When a two-dimensional structure of FeH2O2 is calculated with DFT-r2SCAN (remark: doubtful: two programs disagree under PBEsol), the vacuum work function is 1.4 eV.
When the (001) surface plane of orthorhombic Mo2Si6Ti [C222, No. 21] (19.5 Å thick layer) is calculated with DFT (LDA), the vacuum work function is 4.7 eV.
We ran DFT-PBEsol on the (110) surface plane of tetragonal CdGa2PdSr [P4/nmm, No. 129] (6.6 Å thick layer) and found that its vacuum work function is 3.6 eV.
We ran DFT-PBEsol on the (100) surface plane of tetragonal Cr2In [I4/mmm, No. 139] (9.0 Å thick layer) and found that its vacuum work function is 4.1 eV.
When the (010) surface plane of orthorhombic GePtSiTi [Pmc21, No. 26] (13.1 Å thick layer) is calculated with DFT-PBE, the vacuum work function is 4.8 eV.
When a (110)-oriented film of niobium (Nb) (with a thickness of about 9 Å) is calculated with WC, the vacuum work function is 4.7 eV.
We ran rVV10 on a two-dimensional structure of rhombohedral zinc thioaluminate (ZnAl2S4) [R3m, No. 160] (2-layer slab) (remark: doubtful) and found that its vacuum work function is 3.1 eV.
When the (11-20) surface plane of trigonal AgCuInPd [P3m1, No. 156] (7.6 Å thick layer) is calculated with DFT-PBE, the vacuum work function is 4.3 eV.
When the (010) surface of Hf2TiC3 [Immm] (4.5 Å film) is calculated with WC (remark: doubtful), the vacuum work function is 3.1 eV.
We ran DFT-PBEsol on a (111)-oriented film of nickel diarsenide (NiAs2) (with a thickness of about 10 Å) and found that its vacuum work function is 4.8 eV.
When the (100) surface plane of orthorhombic iron diboride (FeB2) [Pnma, No. 62] (9.6 Å thick layer) is calculated with DFT-PBEsol, the vacuum work function is 5.3 eV.
When the (110) surface plane of cubic ordered Ta0.5Nb0.5 [Pm-3m, No. 221] (7.0 Å thick layer) is calculated with DFT-PBEsol, the vacuum work function is 4.8 eV.
When the (11-20) surface plane of trigonal LiNiOS [P3m1, No. 156] (7.5 Å thick layer) is calculated with DFT-PBE, the vacuum work function is 3.5 eV.
When the (10-10) surface plane of rhombohedral cobalt aluminide (CoAl) [R-3m, No. 166] (4.7 Å thick layer) is calculated with DFT-PBEsol, the vacuum work function is 4.2 eV.
When the (001) surface plane of α-CrO4Sr2 (19.1 Å thick layer) is calculated with DFT-PBEsol, the vacuum work function is 2.6 eV.
We ran DFT-PBEsol on the (001) surface of SbTe2I [Pmma] (17.0 Å film) and found that its vacuum work function is 5.0 eV.
When the (100) surface of HfTiSi2 [Pmn21] (5.5 Å film) is calculated with vdW-DF-cx, the vacuum work function is 3.8 eV.
When a two-dimensional structure of hexagonal SSeV [P63mc, No. 186] (2-layer slab) is calculated with DFT (LDA) (remark: doubtful), the vacuum work function is 5.6 eV.
We ran DFT-r2SCAN on the (110) surface plane of orthorhombic CoGeNiSi [Pmm2, No. 25] (8.9 Å thick layer) and found that its vacuum work function is 4.8 eV.
We ran vdW-DF2 on a sheet of Mo2ReS3Se3 [Cm] (2 layers) (remark: doubtful) and found that its vacuum work function is 4.5 eV.
We ran rev-vdW-DF2 on a two-dimensional structure of tetragonal CuO2Sn [P4mm, No. 99] (2-layer slab) (remark: doubtful) and found that its vacuum work function is 5.4 eV.
We ran DFT-r2SCAN on a (110)-oriented film of FeTi (with a thickness of about 8 Å) and found that its vacuum work function is 4.6 eV.
We ran DFT-PBE on the (100) surface of ZrSiTe [P4/nmm] (3.7 Å film) and found that its vacuum work function is 4.5 eV.
We ran DFT-PBE on the (001) surface plane of orthorhombic iron monoboride (FeB) [Pnma, No. 62] (4.0 Å thick layer) and found that its vacuum work function is 4.8 eV. As measured, FeB (Pnma) has a work function of 3.6 eV.
When a (100) film of WMoSi4 (about 8 Å thick ({001} on the underlying tetragonal axes), with Ge for the outermost Si) is calculated with DFT-PBE, the vacuum work function is 4.4 eV.
We ran DFT-PBE on the (110) surface plane of cubic Ca2LiMg [Fm-3m, No. 225] (11.2 Å thick layer) and found that its vacuum work function is 3.0 eV.
We ran DFT-PBE on the (110) surface of Ni2GeSi [Pmm2] (4.6 Å film) and found that its vacuum work function is 4.7 eV.
We ran DFT-PBE on the (100) surface plane of tetragonal diplatinum silicide (Pt2Si) [I4/mmm, No. 139] (7.9 Å thick layer) and found that its vacuum work function is 5.2 eV. In the lab, Pt2Si (I4/mmm) shows a work function of 5.6 eV.
When the (11-20) surface plane of rhombohedral dicalcium nitride (Ca2N) [R-3m, No. 166] (5.4 Å thick layer) is calculated with PBE+D3(BJ), the vacuum work function is 2.4 eV. Experimentally, Ca2N (R-3m) has a work function of 3.5 eV (photoemission).
When the (100) surface of orthorhombic PtSi [Pnma] (11.3 Å film) is calculated with RPBE, the vacuum work function is 5.0 eV. In the lab, PtSi (Pnma) shows a work function of 5.4 eV (approximate mid-value of reported values).
We ran rev-vdW-DF2 on the (100) surface of W2MoGe2Si4 [Fmm2] (9.2 Å film) and found that its vacuum work function is 4.6 eV.
We ran DFT-r2SCAN on the (010) surface plane of monoclinic CHf2N3V2 [C2/m, No. 12] (4.6 Å thick layer) and found that its vacuum work function is 3.6 eV.